Calculated properties

At the DFT-PBEsol level, CsCl-type RuV shows a stiffness matrix element C44 of 109.6 GPa, a VRH Poisson's ratio of 0.353, a polycrystalline longitudinal sound velocity of 6.407 km/s, a vt (polycrystal) of 3.050 km/s and a Debye temperature (elastic) of 433.4 K.
At the SevenNet-l3i5 (machine-learned potential) level, PrLaCF (R3m) shows a stiffness matrix element C44 of 10.47 GPa.
At the PET-OMat-S (machine-learned potential) level, Cu2NiCo (P4mm) shows a stiffness matrix element C44 of 99.00 GPa, a VRH Poisson's ratio of 0.316, a polycrystalline longitudinal sound velocity of 5.371 km/s, a vt (polycrystal) of 2.783 km/s and a Debye temperature (elastic) of 413.4 K.
At the SevenNet-l3i5 (machine-learned potential) level, GaCsF4 (I-4m2) shows a stiffness matrix element C44 of 3.16 GPa, a VRH Poisson's ratio of 0.351, a polycrystalline longitudinal sound velocity of 2.297 km/s, a vt (polycrystal) of 1.100 km/s and a Debye temperature (elastic) of 132.0 K.
At the PET-OMat-S (machine-learned potential) level, Mn2Pd3Ni3 (P4mm) shows a stiffness matrix element C44 of 99.21 GPa.
According to MACE-MPA-0 (machine-learned potential), Zn3Ga2O6 (R3m) has a stiffness matrix element C44 of 48.66 GPa.
At the DFT-PBEsol level, platinum shows a stiffness matrix element C44 of 83.82 GPa, a VRH Poisson's ratio of 0.388, a polycrystalline longitudinal sound velocity of 4.174 km/s, a vt (polycrystal) of 1.784 km/s and a Debye temperature (elastic) of 243.1 K. As measured, Pt (Fm-3m) has a C44 of 76.5 GPa (fcc), a Poisson's ratio of 0.38 (fcc), a longitudinal speed of sound of 4080 m/s (fcc, 293 K), a transverse speed of sound of 1730 m/s (293 K) and a Debye temperature of 240 K (fcc).
At the PET-OMat-S+D3(BJ) (machine-learned potential) level, Nb2TaPO10 (P-4) shows a stiffness matrix element C44 of 37.04 GPa.
According to MACE-MPA-0 (machine-learned potential), LaC6 (P6_3/mmc) has a stiffness matrix element C44 of 3.09 GPa.
According to CHGNet 0.3.0 (machine-learned potential), CoMgO2 (P3m1) (remark: not the ground state) has a stiffness matrix element C44 of 30.56 GPa, a VRH Poisson's ratio of 0.358, a polycrystalline longitudinal sound velocity of 5.772 km/s, a vt (polycrystal) of 2.713 km/s and a Debye temperature (elastic) of 394.2 K.
At the MACE-MPA-0 (machine-learned potential) level, GaInSb2 (P3m1) shows a stiffness matrix element C44 of 19.80 GPa, a VRH Poisson's ratio of 0.289, a theoretical Vickers hardness (Hv, empirical model) of 3.292 GPa, a polycrystalline longitudinal sound velocity of 3.689 km/s, a vt (polycrystal) of 2.009 km/s and a Debye temperature (elastic) of 208.2 K.
At the SevenNet-0 (machine-learned potential) level, Hf2N2Se (P-3m1) (on the lattice of Hf2N2S) shows a stiffness matrix element C44 of 61.07 GPa, a VRH Poisson's ratio of 0.368, a polycrystalline longitudinal sound velocity of 5.140 km/s, a vt (polycrystal) of 2.347 km/s and a Debye temperature (elastic) of 324.1 K.
According to DFT-PBEsol, B2NP (P3m1) has a stiffness matrix element C44 of 167.5 GPa, a VRH Poisson's ratio of 0.166, a theoretical Vickers hardness (Hv, empirical model) of 29.08 GPa, a polycrystalline longitudinal sound velocity of 12.30 km/s, a vt (polycrystal) of 7.781 km/s and a Debye temperature (elastic) of 1240 K.
According to PET-OMat-S (machine-learned potential), WGeC2 (P3m1) has a stiffness matrix element C44 of 46.58 GPa.
According to GFN1-xTB (tight binding), ZrCo6Si6 (P6/mmm) has a stiffness matrix element C44 of 76.35 GPa, a VRH Poisson's ratio of 0.330, a polycrystalline longitudinal sound velocity of 6.538 km/s, a vt (polycrystal) of 3.296 km/s and a Debye temperature (elastic) of 472.4 K.
According to DFT-PBE, Co4Zr4Sb3As (P-43m) has a stiffness matrix element C44 of 67.85 GPa, a VRH Poisson's ratio of 0.263, a polycrystalline longitudinal sound velocity of 5.553 km/s, a vt (polycrystal) of 3.151 km/s and a Debye temperature (elastic) of 395.5 K.
According to PET-OMat-S+D3(BJ) (machine-learned potential), Sc2InAl2N5 (R-3m) has a stiffness matrix element C44 of 136.9 GPa, a VRH Poisson's ratio of 0.217, a polycrystalline longitudinal sound velocity of 8.749 km/s, a vt (polycrystal) of 5.257 km/s and a Debye temperature (elastic) of 795.6 K.
At the DFT (LDA) level, B2 ruthenium aluminide (Pm-3m) (in the unit cell of RuGa) shows a stiffness matrix element C44 of 134.4 GPa, a VRH Poisson's ratio of 0.280, a polycrystalline longitudinal sound velocity of 6.752 km/s, a vt (polycrystal) of 3.735 km/s and a Debye temperature (elastic) of 525.8 K. In experiments on unstrained RuAl (Pm-3m), the Poisson's ratio is 0.28 (polycrystal, experimental column of Table 8).
According to SevenNet-l3i5 (machine-learned potential), Co6PtFe (P4/mmm) has a stiffness matrix element C44 of 130.6 GPa.
According to EAM (force field), Pd5CoFe2 (P4/mmm) has a stiffness matrix element C44 of 88.34 GPa.
At the DFT (LDA) level, copper shows a stiffness matrix element C44 of 100.3 GPa, a VRH Poisson's ratio of 0.348, a polycrystalline longitudinal sound velocity of 5.335 km/s, a vt (polycrystal) of 2.576 km/s and a Debye temperature (elastic) of 389.1 K. In the lab, it shows a C44 of 75.8 GPa (fcc, single crystal, 298 K), a Poisson's ratio of 0.34 (fcc, 293 K), a longitudinal speed of sound of 4.76 km/s (293 K, ultrasonic), a transverse speed of sound of 2325 m/s (293 K) and a Debye temperature of 343 K (calorimetric, low temperature).
At the PET-OMAD-S (machine-learned potential) level, In2AgLiTe4 (I-4) shows a stiffness matrix element C44 of 18.77 GPa.
At the PET-MAD-S 1.6+D3(BJ) (machine-learned potential) level, cinnabar (mercury sulfide) shows a stiffness matrix element C44 of 18.44 GPa and a VRH Poisson's ratio of 0.285. In the lab, it shows a C44 of 21.4 GPa (α (cinnabar), single crystal, constant electric field).
At the SevenNet-l3i5+D3(BJ) (machine-learned potential) level, LuYO3 (P3m1) shows a stiffness matrix element C44 of 83.36 GPa, a VRH Poisson's ratio of 0.368, a polycrystalline longitudinal sound velocity of 5.085 km/s, a vt (polycrystal) of 2.326 km/s and a Debye temperature (elastic) of 331.5 K.